1. orthorhombic IrCu₂Al₃ [Cmmm, no. 65]: PET-MAD-S 1.6 (machine-learned potential) lowest optical phonon at the zone centre (negative if imaginary) 13.85 cm⁻¹
2. rutile titanium dioxide [P4₂/mnm, no. 136]: MACE-MPA-0 (machine-learned potential) volume 10.7 Å³/atom; vs experiment: volume = 10.39 Å³/atom (diffraction)
3. costibite CoSbS [Pmn21], (100) surface, 8.9 Å film: r²SCAN calculated band gap 0.00 eV; vs experiment: CoSbS (Pbca): band gap = 0.69 eV (undoped, from high-temperature resistivity, Arrhenius fit of resistivity)
4. (112̄0) trigonal SnGe₄Si surface [P3m1, no. 156], H-capped slab of thickness 8.3 Å: LDA calculated band gap 0.83 eV
5. (112̄0) trigonal CaAlAs surface [P3m1, no. 156], 9.9 Å thick film: r²SCAN (remark: doubtful: it includes the strain energy of another functional's geometry) surface energy 0.76 J/m2
6. RuCoAl2 [P4/mmm], (110) surface, 8.2 Å film: GGA-PBEsol density of states within about 0.2 eV of the Fermi level 1.001 states/eV per atom
7. trigonal HfSiC₂ [P3m1, no. 156]: GGA-PBEsol bulk modulus 176 GPa
8. orthorhombic Ga₃AlP₃Sb [Pmm2, no. 25]: r²SCAN lattice constant a 3.977 Å, lattice constant b 3.979 Å, lattice constant c 11.24 Å, density 4.209 g/cm³, mean distance to the nearest neighbour 2.413 Å, mean distance from Ga to its 4 nearest neighbours 2.455 Å
9. Al₂Ga₂Te₂SeS, 2D form: PET-OMAD-S+D3(BJ) (machine-learned potential) formation energy -0.34 eV/atom
10. LaScH4 [R-3m], neutral H vacancy (4-fold site), 24-atom cell: GGA-PBE density of states within about 0.4 eV of the Fermi level 0.376 states/eV per atom
11. hexagonal zirconium nitride [P6₃/mmc, no. 194]: GGA-PBEsol lattice constant a 3.169 Å, lattice constant c 5.648 Å, density 7.113 g/cm³, mean distance to the nearest neighbour 2.311 Å, shortest distance between two atoms 2.311 Å; vs experiment: ZrN (Fm-3m): density = 7.4 g/cm³
12. theta-Al2O3 [C2/m], (100) surface, 5.8 Å film: HSE06@PBE ionization energy 8.37 eV
13. trigonal Mo₃ReS₇Te [P3m1, no. 156], neutral vacancy on the S sublattice (site 6 of 7), 36-atom supercell, referenced to the pure elements: rev-vdW-DF2 (remark: doubtful: it includes the strain energy of another functional's geometry) formation energy 3.23 eV
14. (010) orthorhombic ZrTiNbN₃ surface [Imm2, no. 44], 4.4 Å thick film: r²SCAN work function 2.58 eV
15. monoclinic BiSb₃SeTe₅ [Cm, no. 8], 2D form, 2-layer: LDA (remark: doubtful) ionization energy 4.89 eV
16. (100) tetragonal SrPbZrTiO₆ surface [I4̄, no. 82], 8.6 Å thick film: GGA-PBE electron affinity 3.26 eV